Computed values

compound, symmetry, case, experiment, theory, theoretical electronic band gap [eV]
Re1 Se4 Sn1, No. 164, -, -, TPSS, 0.00
lanthanum niobate (LaNbO4), No. 115, lattice fixed to that of YNbO4, "unstrained LaNbO4 (monoclinic fergusonite, C2/c): band gap 4.35 eV (powder, UV-vis diffuse reflectance)", HSE, 2.58
W7Mo, P-4m2, "+3% uniaxial strain along [110], other dimensions held", -, TPSS, 0.00
rock-salt aluminum nitride, -, -, "AlN (hexagonal, P63mc): band gap 6.0 eV", PW91, 4.42
Be2 Cu1, No. 227, -, -, DFT-LDA, 0.00
Br1 Cl1 Zr1, No. 129, lattice fixed to that of TiBrCl, -, TPSS, 0.00
K1 La1 O6 Sn2, No. 123, -, -, PBE+D3(BJ), 1.39
Nb1 O4 V1, No. 119, -, -, GGA-PBE, 0.00